NaCrSe2 in #166 by PW91 => highest spin magnetic moment among all atomic sites 3.286 μ_B [measured: ordered moment = 2.3 μB (for Cr, neutron diffraction)]
LiCoF4 in I41/amd by PBE0 => highest spin magnetic moment among all atomic sites 3.246 μ_B [measured: LiCoF4 (P21/c): ordered moment = 3.62 μB (for Co, 2 K, neutron powder diffraction)]
La2Mn3Si2 in #14 by PBE => highest spin magnetic moment among all atomic sites 2.790 μ_B
H2CoO2 in C2/m by LDA+U => highest spin magnetic moment among all atomic sites 2.637 μ_B
Sr2HfMnO6 in #123, +4.5% uniaxial strain along [100], other dimensions held by PBEsol (remark: not the ground state) => highest spin magnetic moment among all atomic sites 2.759 μ_B, E_strained − E_unstrained 22.45 meV atom⁻¹, uniaxial tensile stress (negative in compression) 12.10 GPa
VOCl, nanosheet by r²SCAN => highest spin magnetic moment among all atomic sites 1.529 μ_B
NiIn2O4 spinel by HSEsol => highest spin magnetic moment among all atomic sites 1.690 μ_B
NbTi3O8 in C222, -0.5% biaxial strain in the (001) plane by PBE => highest spin magnetic moment among all atomic sites 0.097 μ_B, E_strained − E_unstrained 0.400 meV atom⁻¹, half-trace of the in-plane stress tensor (compression negative) -0.944 GPa
FeTeO3F in #14 by r²SCAN => highest spin magnetic moment among all atomic sites 4.150 μ_B
AgCrZrSe4 in P2/m by PBEsol => highest spin magnetic moment among all atomic sites 2.926 μ_B
La2MnAlO6 in #123 by PBE => highest spin magnetic moment among all atomic sites 2.844 μ_B
Ca3CoNiO6 in #167 by PBE+U => highest spin magnetic moment among all atomic sites 1.770 μ_B
Mg3FeAlO6 in R3m by PBE+U => highest spin magnetic moment among all atomic sites 4.310 μ_B
CrFeCo4Ge2 in R-3m by PBE => highest spin magnetic moment among all atomic sites 2.803 μ_B
KNa2CrO3 in #136 by PBE+U => highest spin magnetic moment among all atomic sites 2.890 μ_B
K2AgMnF6 in #225 by r²SCAN => highest spin magnetic moment among all atomic sites 4.040 μ_B
CaYVO4 in #63 by PBE+U => highest spin magnetic moment among all atomic sites 1.800 μ_B
Sr2RuNbO6 in P4/mcc by PBEsol => highest spin magnetic moment among all atomic sites 0.456 μ_B, E − E(I4/m ordering) 18.23 meV atom⁻¹
Ba2LaRuO6 in #148, at 5 GPa by RPBE => highest spin magnetic moment among all atomic sites 1.929 μ_B [measured: Ba2LaRuO6 (P-1) at ambient pressure: ordered moment = 1.96 μB (powder, for Ru, neutron diffraction)]
CrSBr in #59 by r²SCAN => highest spin magnetic moment among all atomic sites 2.816 μ_B [measured: ordered moment = 3.09 μB (orthorhombic FeOCl-type, for Cr, 1.8 K, neutron powder diffraction)]
CrPO5 in #85, on the lattice of MoPO5 by vdW-DF-cx => highest spin magnetic moment among all atomic sites 0.943 μ_B
Pb2FeBiO6 in Fm-3m by PBE (remark: not the ground state) => highest spin magnetic moment among all atomic sites 2.276 μ_B
VSnS4 in #156 by PBE+D3(BJ) => highest spin magnetic moment among all atomic sites 1.108 μ_B
Ta4VFe5B5 in #59 by PBE => highest spin magnetic moment among all atomic sites 1.500 μ_B